Simulation summary

| Formula | Space group | Functional | Result | experiment |
|---|---|---|---|---|
| Be2CdHgSe4 | I-4, no. 82 | DFT (PBEsol) | C13 50.82 GPa; C33 80.42 GPa; C44 37.30 GPa; Poisson's ratio (Voigt–Reuss–Hill average) 0.304; vL (polycrystal) 4.076 km s⁻¹; transverse elastic wave velocity in the polycrystal 2.162 km s⁻¹ | - |
| Sr4As2BrI | R-3m | HISS | C13 16.57 GPa; C33 42.65 GPa; C44 16.26 GPa; Poisson's ratio (Voigt–Reuss–Hill average) 0.242; vL (polycrystal) 3.562 km s⁻¹; transverse elastic wave velocity in the polycrystal 2.079 km s⁻¹ | - |
| Hf2ZnIn | P4/mmm, no. 123 | DFT (PBEsol) | C13 87.72 GPa; C33 160.8 GPa; C44 76.03 GPa; direction-averaged Drude plasma frequency 4.390 eV; free-carrier plasma energy in the ab plane 5.056 eV; (ρλ)_avg over directions 11.72 10⁻¹⁶ Ω m² | - |
| EuSnSeTe | R-3m, no. 166 | r2SCAN meta-GGA | C13 34.11 GPa; C33 66.11 GPa; C44 38.73 GPa; maximum site-projected spin moment 6.899 μ_B; Poisson's ratio (Voigt–Reuss–Hill average) 0.262; vL (polycrystal) 3.506 km s⁻¹ | - |
| Zn4CdS5 | I-4m2 | DFT (PBEsol) | C13 63.01 GPa; C33 101.6 GPa; C44 40.70 GPa; Poisson's ratio (Voigt–Reuss–Hill average) 0.324; vL (polycrystal) 5.114 km s⁻¹; transverse elastic wave velocity in the polycrystal 2.609 km s⁻¹ | - |
| WAl | P4/nmm, no. 129 | DFT (PBEsol) | C13 138.5 GPa; C33 305.1 GPa; C44 145.3 GPa; Poisson's ratio (Voigt–Reuss–Hill average) 0.254; vL (polycrystal) 5.523 km s⁻¹; transverse elastic wave velocity in the polycrystal 3.172 km s⁻¹ | - |
| Eu3Bi2 | P-3m1 | DFT (PBEsol) | C13 19.87 GPa; C33 50.49 GPa; C44 15.49 GPa; maximum site-projected spin moment 6.995 μ_B; Poisson's ratio (Voigt–Reuss–Hill average) 0.308; vL (polycrystal) 2.553 km s⁻¹ | - |
| EuGe2-type BaSi2 | - | DFT (PBEsol) | C13 34.28 GPa; C33 79.64 GPa; C44 53.93 GPa; Poisson's ratio (Voigt–Reuss–Hill average) 0.219; vL (polycrystal) 5.032 km s⁻¹; transverse elastic wave velocity in the polycrystal 3.017 km s⁻¹ | BaSi2 (Pnma): longitudinal speed of sound 4.1 km/s (measured sound velocity) |
| TaB2 | R-3m, no. 166 | DFT (PBEsol) | C13 123.5 GPa; C33 732.6 GPa; C44 212.0 GPa; Poisson's ratio (Voigt–Reuss–Hill average) 0.224; vL (polycrystal) 6.838 km s⁻¹; transverse elastic wave velocity in the polycrystal 4.080 km s⁻¹ | - |
| BGaAlP3 | P3m1, no. 156 | DFT (PBEsol) | C13 51.73 GPa; C33 234.7 GPa; C44 52.42 GPa; Poisson's ratio (Voigt–Reuss–Hill average) 0.250; Vickers hardness (empirical model) 9.014 GPa; vL (polycrystal) 7.474 km s⁻¹ | - |
| CuAuGa2S4 | I-4 | DFT (PBEsol) | C13 71.69 GPa; C33 108.4 GPa; C44 28.65 GPa; Poisson's ratio (Voigt–Reuss–Hill average) 0.359; vL (polycrystal) 4.602 km s⁻¹; transverse elastic wave velocity in the polycrystal 2.158 km s⁻¹ | - |
| In2Al4P5As | P3m1, no. 156 | DFT (PBEsol) | C13 42.52 GPa; C33 147.4 GPa; C44 34.19 GPa; Poisson's ratio (Voigt–Reuss–Hill average) 0.283; Vickers hardness (empirical model) 5.908 GPa; vL (polycrystal) 6.071 km s⁻¹ | - |
| SrLa2ZrO6 | R-3, no. 148 | DFT (PBEsol) | C13 37.90 GPa; C33 135.8 GPa; C44 42.19 GPa; Poisson's ratio (Voigt–Reuss–Hill average) 0.272; vL (polycrystal) 5.305 km s⁻¹; transverse elastic wave velocity in the polycrystal 2.968 km s⁻¹ | - |
| B7NAs6 | R3, no. 146 | DFT (PBEsol) | C13 46.99 GPa; C33 386.3 GPa; C44 129.8 GPa; Poisson's ratio (Voigt–Reuss–Hill average) 0.153; vL (polycrystal) 8.120 km s⁻¹; transverse elastic wave velocity in the polycrystal 5.197 km s⁻¹ | - |
| RbNa2BiBr6 | R3, no. 146 | DFT (PBEsol) | C13 10.49 GPa; C33 19.70 GPa; C44 5.91 GPa; Poisson's ratio (Voigt–Reuss–Hill average) 0.348; vL (polycrystal) 2.272 km s⁻¹; transverse elastic wave velocity in the polycrystal 1.097 km s⁻¹ | - |
| Li4SSe | P4/mmm, no. 123 | DFT-LDA | C13 22.69 GPa; C33 82.21 GPa; C44 33.13 GPa; Poisson's ratio (Voigt–Reuss–Hill average) 0.201; vL (polycrystal) 5.893 km s⁻¹; transverse elastic wave velocity in the polycrystal 3.607 km s⁻¹ | - |